First-principles data

geikielite (magnesium titanium trioxide) [No. 148] by PBEsol -> compression modulus 175 GPa; vs measured: bulk modulus = 161 GPa (single crystal, high-pressure single-crystal X-ray diffraction)